Ag3Tl2BiO6 (C2/m) by r2SCAN+D4 -> hole mass (harmonic mean over directions) 2.372 m_e
Ru2AlSi (Fm-3m), -0.5% uniaxial strain along [110] by DFT-r2SCAN -> density of states within about 0.2 eV of the Fermi level 0.388 states/eV per atom, mean Fermi velocity 6.679 10⁵ m/s, energy relative to the unstrained cell 0.339 meV/atom, uniaxial stress, positive in tension -1.731 GPa
SrLaZn2Si2 (No. 164) by MACE-MPA-0 (machine-learned potential) -> shear modulus (Hill average) 40.46 GPa, Young's modulus (Hill average) 97.92 GPa, elastic constant C11 131.6 GPa, elastic constant C12 26.14 GPa, elastic constant C13 30.54 GPa, elastic constant C33 80.45 GPa
orthorhombic Ti3Sn by vdW-DF2 -> volume 19.1 Å³/atom
VCr (No. 221) by WC -> density of states within about 0.4 eV of the Fermi level 1.048 states/eV per atom
zinc blende aluminum arsenide, +0.75% biaxial strain parallel to (001) by GFN1-xTB (tight binding) -> energy relative to the unstrained cell 0.542 meV/atom, mean in-plane stress, positive in tension 0.544 GPa
TiMo5Al2C4 (No. 156) by optB88-vdW -> density of states within about 0.4 eV of the Fermi level 0.666 states/eV per atom
wurtzite aluminum antimonide by DFT-r2SCAN -> lowest optical phonon at the zone centre (negative if imaginary) 51.38 cm⁻¹, mean lattice thermal conductivity at 300 K 52.56 W/(m K), lattice thermal conductivity across the c axis at 300 K 53.18 W/(m K), lattice thermal conductivity along the c axis at 300 K 51.32 W/(m K), mean lattice thermal conductivity at 300 K with a single isotope of each element 55.17 W/(m K) [experimental value: AlSb (F-43m): thermal conductivity = 60 W/(m K) (298 K, undoped), thermal conductivity = 0.56 W/(cm K)]
TiCu4Al3 (No. 123) by PET-OMat-S (machine-learned potential) -> shear modulus (Hill average) 53.18 GPa, Young's modulus (Hill average) 139.7 GPa, elastic constant C11 223.9 GPa, elastic constant C12 41.30 GPa, elastic constant C13 112.7 GPa, elastic constant C33 144.9 GPa
PbCdSn2Se4 (Pmmm) by DFT (LDA) -> bulk modulus 62 GPa
Hg2I4BrCl (No. 1) by rVV10 -> shear modulus (Hill average) 4.06 GPa, Young's modulus (Hill average) 11.02 GPa, highest zone-centre vibration of the computed cell 270.2 cm⁻¹, energy of mixing from HgI2Cl and HgI2Br in the P1 structure 1.709 meV/atom, Poisson's ratio (Hill average) 0.355
PtZnF4 (No. 82) by DFT (LDA) (remark: doubtful: it relaxed to a cell whose proportions differ from the given one's by over 8%) -> formation energy -1.65 eV/atom
hexagonal diamond silicon, +1.5% biaxial (0001) strain at constant perpendicular cell length by DFT (LDA) -> energy relative to the unstrained cell 6.543 meV/atom, mean in-plane stress, positive in tension 3.466 GPa
KPS (No. 11) by optPBE-vdW -> lowest optical phonon at the zone centre (negative if imaginary) -82.41 cm⁻¹
MgPb2SSe2 (No. 164) by MS1 -> hole mass (harmonic mean over directions) 0.199 m_e
In2Ga2P3As (P3m1) by DFT (LDA) -> formation energy -0.27 eV/atom
Hf3MoGa2 (P2/m) by DFT-r2SCAN -> volume 18.1 Å³/atom
LaIr2GeSi (No. 107) by AM05 -> formation energy -0.95 eV/atom
CaMg2PAs (No. 156) by DD-r2SCANH -> theoretical band gap 2.28 eV
cubic tetranickel nitride, -1.2% biaxial strain parallel to (001) by DFT-r2SCAN -> volume 9.9 Å³/atom
Sr2Mn2OSe2F2 (No. 139) by DFT-PBEsol -> formation energy -2.17 eV/atom
Al3NP2 (No. 156), at a pressure of 10 GPa by DFT-PBEsol -> volume 15.5 Å³/atom
CsYSTe (No. 160) by LAK -> volume 35.1 Å³/atom
Bi4S4ICl3 (No. 156) by HSEsol -> theoretical band gap 2.22 eV
Hf2C (No. 136) by DFT (LDA) -> density of states within about 0.2 eV of the Fermi level 0.609 states/eV per atom
1T-PdSe2 (P-3m1) by PET-OMAD-S (machine-learned potential) (remark: doubtful: it relaxed to a cell whose proportions differ from the given one's by over 8%) -> volume 19.0 Å³/atom [experimental value: PdSe2 (Pbca): volume = 21.20 Å³/atom (diffraction)]
Cd2I3Cl3 (C2) by DFT-HSE06 -> bulk modulus 3 GPa
BaAg2S2 (P-3m1) by M08-SO -> theoretical smallest direct gap 3.707 eV
Ta2VSiC4 (No. 156) by OFR2 -> density of states within about 0.2 eV of the Fermi level 0.530 states/eV per atom
ScCo2Cd (No. 12) by rev-vdW-DF2 -> magnetic moment 0.18 μB/atom
AgNi2AlO4 (No. 121) by SevenNet-l3i5 (machine-learned potential) -> volume 12.6 Å³/atom
RbLaSSe (No. 160), lattice fixed to that of CsLaSSe by DFT-HSE06 -> theoretical smallest direct gap 3.586 eV